cinnabar-type HgO by PET-OMAD-S+D3(BJ) (machine-learned potential) → mean atomic volume 15.4 Å3/atom [experimental value: HgO (Imm2): volume 16.13 Å³/atom (diffraction)]